First-principles data

crystal  space group  system  theory  remark  result  experimental value
monoclinic SnInAg  C2/m  ε_[001] = -2%, uniaxial  LDA  -  N(E) within ~0.2 eV of E_F 0.456 states/eV per atom  -
Fe3Si  Fm-3m  -  HSE06  -  volume per atom 12 A^3/atom  volume 11.34 Å³/atom (diffraction)
triclinic ordered KSbTe0.5Se1.5  P1  -  PBEsol  -  calculated E_g (direct) 1.017 eV  -
tetragonal ordered La2Ni3AuSi0.5Ge3.5  I-42m  (001) in-plane biaxial strain of +2%, no out-of-plane cell relaxation  HSE06  -  calculated band-gap energy 0.0 eV  -
hexagonal GaInS3  P61  -1% (0001) biaxial strain  PBEsol  doubtful: two programs disagree under PBEsol  hole conductivity effective mass (directional harmonic mean) 5.549 m_0  -
monoclinic NbAlO4  -  -  r²SCAN  doubtful  hole conductivity effective mass (directional harmonic mean) 2.930 m_0  -
hexagonal ordered Ta0.5Nb0.5Ir3  P-6m2  +3% (0001) biaxial strain  SevenNet-0 (machine-learned potential)  -  E(ε) − E(0) 18.22 meV atom⁻¹; average in-plane stress (σ_xx + σ_yy)/2 (tensile > 0) 6.066 GPa  -
monoclinic ZnNiLu2O6  C2/m  lattice fixed to that of La2NiZnO6  HSE06  -  calculated band-gap energy 2.4 eV  -
hexagonal PdCo7  P-6m2  -  BEEF-vdW  doubtful: it includes the strain energy of another functional's geometry  ΔH_f 0.1 eV atom⁻¹  -
B19 TiPt  Pmma  +1% biaxial strain in the (100) plane  OFR2  -  N(E) within ~0.2 eV of E_F 0.982 states/eV per atom; mean Fermi speed 3.176 10⁵ m/s  -
orthorhombic Li3PSe4  Pmn21  -1.6% (010) biaxial strain  HISS  doubtful  electron effective mass 0.61 m_0  -
rhombohedral Re2Ba6N6O  R-3  -0.8% (0001) biaxial strain  r²SCAN  doubtful: the run may have ended in a false, metastable or unconverged electronic or spin state  magnetic moment 0.0 μB/atom  -
monoclinic Pt3Fe8Ni  P2/m  -  PET-OMat-S (machine-learned potential)  -  volume per atom 13 A^3/atom  -
orthorhombic Cu6Co3TiZr2  Fmmm  -1.6% (001) biaxial strain  r²SCAN  -  maximum first-shell bond length around titanium 2.669 Å; relative change in the (001) interplanar spacing 2.334 %  -
orthorhombic Al2CoFe5  Pbam  -  LDA (VWN)  -  N(E) within ~0.4 eV of E_F 0.847 states/eV per atom; spin polarization near E_F -39.49 %; maximum atom-resolved spin moment 2.511 μB  -
trigonal Ta2HfS2Se4  P3m1  +4.5% (0001) biaxial strain  r2SCAN+D3(BJ)  -  N(E) within ~0.2 eV of E_F 0.640 states/eV per atom; E(ε) − E(0) 57.11 meV atom⁻¹; average in-plane stress (σ_xx + σ_yy)/2 (tensile > 0) 8.357 GPa  -
monoclinic AgGe2Te3  C2/m  C2/m ordered phase  PBEsol  -  calculated band-gap energy 0.0 eV  -
tetragonal AlCuIrNb  P42/mmc  -  PET-OMat-S (machine-learned potential)  -  volume per atom 15 A^3/atom  -
orthorhombic ZnPd4La  Cmmm  -  GAM  -  volume per atom 19 A^3/atom  -
SrMg2P2O8  P-3  -  r²SCAN  -  c33 115.7 GPa; c44 27.05 GPa; polycrystalline Poisson's ratio ν (Hill average) 0.342; longitudinal acoustic velocity (polycrystalline average) 6.453 km/s; polycrystalline transverse sound velocity 3.160 km/s; elastic Debye temperature θ_D 435.7 K  -
monoclinic Sn8AuPdLa4  Cm  -  MACE-MPA-0 (machine-learned potential)  -  modulus of rigidity (Hill average) 30.34 GPa; VRH Young's modulus 78.54 GPa; polycrystalline Poisson's ratio ν (Hill average) 0.294; longitudinal acoustic velocity (polycrystalline average) 3.672 km/s; polycrystalline transverse sound velocity 1.982 km/s; elastic Debye temperature θ_D 217.5 K  -
hexagonal ScLuH2Br4  P-6  -  DD-r2SCANH  -  calculated band-gap energy 4.7 eV  -
rhombohedral TaZrHfTe6  R3  -  rev-vdW-DF2  -  volume per atom 29 A^3/atom  -
Pt4Cu3Al  I4/mmm  -  r2SCAN+rVV10  doubtful: it includes the strain energy of another functional's geometry  ΔH_f -0.5 eV atom⁻¹  -
tetragonal FeNi3  I4/mmm  lattice fixed to that of Ni3Al  optB86b-vdW  doubtful: the average over energy may be far from the value at the Fermi level itself, and can even change the other way  N(E) within ~0.2 eV of E_F 1.043 states/eV per atom  -
orthorhombic C16H8Te3  P212121  -  r2SCAN+D3(BJ)  -  ΔH_f 0.2 eV atom⁻¹  -
V2TaC2  C2/c  -  AM05  doubtful: it includes the strain energy of another functional's geometry  ΔH_f -0.5 eV atom⁻¹  -
tetragonal Au6LaSi2  P4/mmm  +0.8% (001) biaxial strain  CHGNet 0.3.0 (machine-learned potential)  -  E(ε) − E(0) 0.254 meV atom⁻¹; average in-plane stress (σ_xx + σ_yy)/2 (tensile > 0) 0.251 GPa  -
cubic NbPbS3  Pm-3m  -  HISS  -  N(E) within ~0.2 eV of E_F 0.312 states/eV per atom  -
tetragonal Mn2PdFeN  P4/mmm  -  TM  -  magnetic moment 2.0 μB/atom  -
Ba4PtAu  C2/m  -  r2SCAN+rVV10  -  ΔH_f -0.6 eV atom⁻¹  -
Be2Zn3S4Te  R3m  -  r²SCAN  -  ΔH_f -0.9 eV atom⁻¹  -